DFT results

InB4P5 (R3m)
functional: GGA-PBEsol
volume: 13.7 Å³/atom

C14H24CoN2O15As4 (C2/c)
functional: LDA+U
largest spin moment on one atom: 2.690 μB

cubic magnesium titanium sulfide Mg6TiS8 (Fm-3m, no. 225)
functional: r²SCAN
onset of strong absorption (10 per μm): 1.802 eV
reflectance at 589 nm: 19.39 %
refractive index at 589 nm: 2.253
extinction coefficient at 589 nm: 0.773
refractive index at 193 nm: 3.099
extinction coefficient at 193 nm: 1.048

Mo8Cr (I4/mmm), -1% biaxial strain in the (001) plane
functional: HSE12s
density of states within about 0.2 eV of the Fermi level: 0.440 states/eV per atom

IrTeF (P3m1)
functional: LDA
remark: doubtful: it relaxed to a cell whose proportions differ from the given one's by over 8%
volume: 17.3 Å³/atom

NaAuSe (P63/mmc)
functional: PET-MAD-S 1.6 (machine-learned potential)
shear modulus (Hill average): 12.05 GPa
Young's modulus (Hill average): 32.92 GPa
elastic constant C11: 101.4 GPa
elastic constant C12: 78.46 GPa
elastic constant C13: 14.31 GPa
elastic constant C33: 36.56 GPa

tetragonal magnesium zinc mercury selenide MgZn2HgSe4 (I-4, no. 82)
functional: GGA-PBEsol
hole mass (harmonic mean over directions): 0.207 m_e

trigonal In2AlN2As (P3m1, no. 156), (0001) plane strained biaxially by -2%
functional: r²SCAN
volume: 17.1 Å³/atom

tetragonal intermetallic MgPd6In (P4/mmm, no. 123)
functional: r2SCAN+D3(BJ)-ATM
density of states within about 0.2 eV of the Fermi level: 0.894 states/eV per atom

orthorhombic intermetallic Ta3NbRu3Co (Amm2, no. 38), +3% [100]/[001] shear strain
functional: r²SCAN
energy relative to the unstrained cell: 2.265 meV/atom
shear stress: 1.615 GPa

Ni2In-type MnFeGe
functional: r²SCAN
net moment: 1.95 μB/atom

tetragonal iron platinum boride Fe2PtB2 (P4/mbm, no. 127)
functional: HISS
theoretical band gap: 0.00 eV

FeAgO4 (I-4), -0.8% biaxial strain in the (100) plane
functional: GGA-PBEsol
density of states within about 0.2 eV of the Fermi level: 0.542 states/eV per atom
spin polarisation near the Fermi level: 78.95 %
largest spin moment on one atom: 0.703 μB
energy relative to the unstrained cell: 0.303 meV/atom
mean in-plane stress, positive in tension: -0.467 GPa

rhombohedral ruthenium chromium nitride Ru3CrN4 (R-3m, no. 166), in the Ti3CrN4 lattice
functional: GGA-PBEsol
remark: doubtful
mean distance to the nearest neighbour: 2.059 Å
mean distance from the Ru site to its 6 nearest neighbours: 2.106 Å

triclinic C6H10INO2 (P-1, no. 2), pressurized to 2 GPa
functional: r2SCAN+D3(BJ)
lattice constant a: 5.495 Å
lattice constant b: 6.225 Å
lattice constant c: 11.52 Å
density: 2.400 g/cm³
mean distance to the nearest neighbour: 1.181 Å
shortest distance from N to its first shell of neighbours: 1.022 Å
lab value: C6H10INO2 (P-1): a = 6.165, b = 6.762, c = 11.761 Å (single crystal, 293 K, single-crystal X-ray diffraction, on the paper's own axes)

SmTi2AlN (P4/mmm)
functional: GGA-PBEsol
lattice constant a: 4.179 Å
lattice constant c: 4.697 Å
density: 5.813 g/cm³
mean distance to the nearest neighbour: 2.314 Å
shortest distance from Sm to its first shell of neighbours: 2.348 Å
longest distance from Sm to its first shell of neighbours: 2.348 Å

monoclinic hafnium tungsten oxide HfWO5 (Cm, no. 8)
functional: r²SCAN
density: 7.388 g/cm³
mean distance to the nearest neighbour: 1.887 Å
lattice constant a: 13.20 Å
lattice constant b: 3.836 Å
lattice constant c: 3.925 Å
β of the conventional cell: 90.41 °

tetragonal intermetallic Ta2Rh3 (I4/mmm, no. 139)
functional: TM
theoretical band gap: 0.00 eV

trigonal Mg4S2SeTe (P3m1, no. 156)
functional: MACE-MPA-0 (machine-learned potential)
bulk modulus: 45 GPa

triclinic Mg4TeSeS10 (P-1, no. 2), pressurized to 2 GPa
functional: r²SCAN
volume: 20.4 Å³/atom

tetragonal intermetallic MnFe5Ga2 (I4/mmm, no. 139)
functional: r2SCAN-L
net moment: 1.58 μB/atom

Fe2Co7Ni3 (Cm)
functional: EAM (force field)
shear modulus (Hill average): 61.69 GPa
Young's modulus (Hill average): 165.0 GPa
Poisson's ratio (Hill average): 0.338
longitudinal speed of sound in a polycrystal: 5.376 km/s
transverse speed of sound in a polycrystal: 2.662 km/s
elastic Debye temperature: 398.4 K

tetragonal Sr2Ca2Sb2S (I4/mmm, no. 139)
functional: r²SCAN
theoretical band gap: 1.17 eV

trigonal intermetallic Ni3In2 (P-3m1, no. 164)
functional: GGA-PBEsol
volume: 15.2 Å³/atom

rhombohedral AgZnSeH (R-3m, no. 166)
functional: LDA
volume: 15.1 Å³/atom

Li9NSe3 (Pm-3m)
functional: HSE06+BSE
median energy of the optical transitions: 5.499 eV

cubic Ca6VSO7 (F-43m, no. 216)
functional: LDA
spin polarisation near the Fermi level: 95.33 %
largest spin moment on one atom: 0.792 μB

Ba2SrCdTe4 (Imma), Imma order with 62% unlike pairs
functional: GGA-PBEsol
energy of formation: -1.31 eV/atom

orthorhombic Sr2TaNO3 (Immm, no. 71), pressurized to 2 GPa
functional: HSE
remark: doubtful
mean electron mass: 0.28 m_e

monoclinic gold chromium sulfide AuCrS2 (P2/c, no. 13)
functional: PET-OMat-S (machine-learned potential)
remark: not the ground state
bulk modulus: 79 GPa

monoclinic ordered ZrSe2.5S0.5 (Pm, no. 6)
functional: PET-OMAD-S (machine-learned potential)
remark: doubtful: it includes the strain energy of another functional's geometry
energy of formation: -1.12 eV/atom

trigonal intermetallic Ru6PtNi2 (P-3m1, no. 164)
functional: GGA-PBEsol
volume: 13.1 Å³/atom